DFT results

crystal & symmetry & system & method & remark & volume [Å³ per atom] & measured \\
\hline
BaSrTi2O6 & Pm & at 2 GPa & rigid-ion Morse (force field) & doubtful & 12 & - \\
In3P2As & Cc & +0.5% uniaxial strain along [001] & PBEsol & - & 26 & - \\
HfNi$_{2}$Si$_{2}$ & I4/mmm & ε_[001] = +1%, uniaxial & MACE-MPA-0 (machine-learned potential) & - & 14 & - \\
FeNi$_{6}$Pt & Pmm2 & ε$_{biax}$ = -1% in the (010) plane & PBEsol & - & 11 & - \\
Sn7Ge3Si2 & P3m1 & - & PBE & - & 30 & - \\
Mn$_{5}$O$_{8}$ & C2/m & ε$_{biax}$ = -1% in the (001) plane & PBEsol & doubtful: this method may have relaxed the cell to another structure than the given one & 10 & unstrained Mn5O8 (C2/m): volume 10.42 Å³/atom (diffraction) \\
PdNi3Ge2Si2 & Pm & +1.5% biaxial strain in the (010) plane & PBE & - & 14 & - \\
NbSiBi & P4/nmm & - & r2SCAN & - & 20 & - \\